| Crystal | Space group | Case | observed | Method | Result |
|---|---|---|---|---|---|
| WMoS4 | P-6m2 | temperature: 300 | - | r²SCAN+rVV10 | lattice thermal conductivity in its best direction at 300 K by the Boltzmann equation in r2SCAN 142.28 W/(m K); mean lattice thermal conductivity with one isotope of each element at 300 K by the Boltzmann equation in r2SCAN 120.90 W/(m K); share of the heat-carrying phonons' scattering that is by four-phonon collisions at 300 K by the Boltzmann equation in r2SCAN 3.0 %; free path beyond which half of the heat is carried at 300 K by the Boltzmann equation in r2SCAN 269.8 nm; lattice thermal conductivity along a at 300 K by the Boltzmann equation in r2SCAN 142.28 W/(m K); lattice thermal conductivity along b at 300 K by the Boltzmann equation in r2SCAN 142.28 W/(m K) |
| RbMoSbO₆ | Ima2, orthorhombic | temperature: 300 | - | r²SCAN | lattice thermal conductivity in its best direction at 300 K by the Boltzmann equation in r2SCAN 2.31 W/(m K); mean lattice thermal conductivity with one isotope of each element at 300 K by the Boltzmann equation in r2SCAN 1.96 W/(m K); share of the heat-carrying phonons' scattering that is by four-phonon collisions at 300 K by the Boltzmann equation in r2SCAN 12.0 %; free path beyond which half of the heat is carried at 300 K by the Boltzmann equation in r2SCAN 3.2 nm; lattice thermal conductivity along a at 300 K by the Boltzmann equation in r2SCAN 2.31 W/(m K); lattice thermal conductivity along b at 300 K by the Boltzmann equation in r2SCAN 1.83 W/(m K) |
| YGeSbTe₄ | Cm, monoclinic | - | - | r²SCAN+rVV10 | lattice thermal conductivity in its best direction at 300 K by the Boltzmann equation in r2SCAN 2.59 W/(m K) |
| ZnBe₃Te₄ | P4̄3m, cubic | - | - | r²SCAN | lattice thermal conductivity in its best direction at 300 K by the Boltzmann equation in r2SCAN 24.37 W/(m K) |
| Ga2O3 | Ia-3 | temperature: 300 | Ga2O3 (β, C2/m): thermal conductivity 21 W/(m K) | r²SCAN | lattice thermal conductivity in its best direction at 300 K by the Boltzmann equation in r2SCAN 9.11 W/(m K); mean lattice thermal conductivity with one isotope of each element at 300 K by the Boltzmann equation in r2SCAN 9.19 W/(m K); share of the heat-carrying phonons' scattering that is by four-phonon collisions at 300 K by the Boltzmann equation in r2SCAN 3.0 %; free path beyond which half of the heat is carried at 300 K by the Boltzmann equation in r2SCAN 67.0 nm; lattice thermal conductivity along a at 300 K by the Boltzmann equation in r2SCAN 9.11 W/(m K); lattice thermal conductivity along b at 300 K by the Boltzmann equation in r2SCAN 9.11 W/(m K) |
| ZnB₂O₄ | I4̄, tetragonal | temperature: 300 | - | r²SCAN | lattice thermal conductivity in its best direction at 300 K by the Boltzmann equation in r2SCAN 29.09 W/(m K); mean lattice thermal conductivity with one isotope of each element at 300 K by the Boltzmann equation in r2SCAN 29.87 W/(m K); share of the heat-carrying phonons' scattering that is by four-phonon collisions at 300 K by the Boltzmann equation in r2SCAN 3.6 %; free path beyond which half of the heat is carried at 300 K by the Boltzmann equation in r2SCAN 221.8 nm; lattice thermal conductivity along a at 300 K by the Boltzmann equation in r2SCAN 28.31 W/(m K); lattice thermal conductivity along b at 300 K by the Boltzmann equation in r2SCAN 28.31 W/(m K) |
| ReAlSi | I4mm | temperature: 300 | - | r²SCAN+rVV10 | lattice thermal conductivity in its best direction at 300 K by the Boltzmann equation in r2SCAN 25.61 W/(m K); mean lattice thermal conductivity with one isotope of each element at 300 K by the Boltzmann equation in r2SCAN 25.35 W/(m K); share of the heat-carrying phonons' scattering that is by four-phonon collisions at 300 K by the Boltzmann equation in r2SCAN 2.1 %; free path beyond which half of the heat is carried at 300 K by the Boltzmann equation in r2SCAN 69.8 nm; lattice thermal conductivity along a at 300 K by the Boltzmann equation in r2SCAN 25.61 W/(m K); lattice thermal conductivity along b at 300 K by the Boltzmann equation in r2SCAN 25.61 W/(m K) |
| NaRhGeO₄ | P4₁22, tetragonal | - | - | r²SCAN | lattice thermal conductivity in its best direction at 300 K by the Boltzmann equation in r2SCAN 18.38 W/(m K) |
| NaDyF₄ | Pnma, orthorhombic | - | - | r²SCAN | lattice thermal conductivity in its best direction at 300 K by the Boltzmann equation in r2SCAN 3.02 W/(m K) |
| RbZn2InO4 | R-3m | temperature: 300 | - | r²SCAN | lattice thermal conductivity in its best direction at 300 K by the Boltzmann equation in r2SCAN 13.34 W/(m K); mean lattice thermal conductivity with one isotope of each element at 300 K by the Boltzmann equation in r2SCAN 11.91 W/(m K); share of the heat-carrying phonons' scattering that is by four-phonon collisions at 300 K by the Boltzmann equation in r2SCAN 7.6 %; free path beyond which half of the heat is carried at 300 K by the Boltzmann equation in r2SCAN 44.0 nm; lattice thermal conductivity along a at 300 K by the Boltzmann equation in r2SCAN 13.34 W/(m K); lattice thermal conductivity along b at 300 K by the Boltzmann equation in r2SCAN 13.34 W/(m K) |
| YCuTe₂ | P3m1, trigonal | temperature: 300 | - | r²SCAN | lattice thermal conductivity in its best direction at 300 K by the Boltzmann equation in r2SCAN 4.25 W/(m K); mean lattice thermal conductivity with one isotope of each element at 300 K by the Boltzmann equation in r2SCAN 3.90 W/(m K); share of the heat-carrying phonons' scattering that is by four-phonon collisions at 300 K by the Boltzmann equation in r2SCAN 11.2 %; free path beyond which half of the heat is carried at 300 K by the Boltzmann equation in r2SCAN 56.5 nm; lattice thermal conductivity along a at 300 K by the Boltzmann equation in r2SCAN 4.25 W/(m K); lattice thermal conductivity along b at 300 K by the Boltzmann equation in r2SCAN 4.25 W/(m K) |
| ZnGa₂GeN₄ | I4̄2m, tetragonal | temperature: 300, grain: 20 | - | r²SCAN | lattice thermal conductivity in its best direction at 300 K by the Boltzmann equation in r2SCAN 91.99 W/(m K); mean lattice thermal conductivity with one isotope of each element at 300 K by the Boltzmann equation in r2SCAN 98.18 W/(m K); share of the heat-carrying phonons' scattering that is by four-phonon collisions at 300 K by the Boltzmann equation in r2SCAN 3.4 %; free path beyond which half of the heat is carried at 300 K by the Boltzmann equation in r2SCAN 353.6 nm; lattice thermal conductivity along a at 300 K by the Boltzmann equation in r2SCAN 87.01 W/(m K); lattice thermal conductivity along b at 300 K by the Boltzmann equation in r2SCAN 87.01 W/(m K) |
| CoRu₃Sb₉Te₃ | R3, rhombohedral | - | - | r²SCAN | lattice thermal conductivity in its best direction at 300 K by the Boltzmann equation in r2SCAN 10.83 W/(m K); share of the lattice thermal conductivity in r2SCAN at 300 K that is left in grains of 50 nm 29 % |
| GeSiAs | R3̄m, rhombohedral | temperature: 300 | - | r²SCAN+D4 | lattice thermal conductivity in its best direction at 300 K by the Boltzmann equation in r2SCAN 55.51 W/(m K); mean lattice thermal conductivity with one isotope of each element at 300 K by the Boltzmann equation in r2SCAN 42.31 W/(m K); share of the heat-carrying phonons' scattering that is by four-phonon collisions at 300 K by the Boltzmann equation in r2SCAN 8.7 %; free path beyond which half of the heat is carried at 300 K by the Boltzmann equation in r2SCAN 188.3 nm; lattice thermal conductivity along a at 300 K by the Boltzmann equation in r2SCAN 55.51 W/(m K); lattice thermal conductivity along b at 300 K by the Boltzmann equation in r2SCAN 55.51 W/(m K) |
| zinc-blende CdS | F-43m | temperature: 300 | CdS (greenockite, P63mc): thermal conductivity 14 W/(m K) (in the basal plane) | r²SCAN+rVV10 | lattice thermal conductivity in its best direction at 300 K by the Boltzmann equation in r2SCAN 12.83 W/(m K); mean lattice thermal conductivity with one isotope of each element at 300 K by the Boltzmann equation in r2SCAN 13.52 W/(m K); share of the heat-carrying phonons' scattering that is by four-phonon collisions in r2SCAN with dispersion forces at 300 K 35 %; free path beyond which half of the heat is carried at 300 K by the Boltzmann equation in r2SCAN 127.8 nm; lattice thermal conductivity along a at 300 K by the Boltzmann equation in r2SCAN 12.83 W/(m K); lattice thermal conductivity along b at 300 K by the Boltzmann equation in r2SCAN 12.83 W/(m K) |
| ZnAs | P2₁/c, monoclinic | temperature: 300 | ZnAs (Pbca): thermal conductivity 2 W/(m K) (295 K, total conductivity measured at 2-400 K) | r²SCAN | lattice thermal conductivity in its best direction at 300 K by the Boltzmann equation in r2SCAN 5.38 W/(m K); mean lattice thermal conductivity with one isotope of each element at 300 K by the Boltzmann equation in r2SCAN 4.27 W/(m K); share of the heat-carrying phonons' scattering that is by four-phonon collisions at 300 K by the Boltzmann equation in r2SCAN 11.7 %; free path beyond which half of the heat is carried at 300 K by the Boltzmann equation in r2SCAN 78.8 nm; lattice thermal conductivity along a at 300 K by the Boltzmann equation in r2SCAN 5.12 W/(m K); lattice thermal conductivity along b at 300 K by the Boltzmann equation in r2SCAN 3.91 W/(m K) |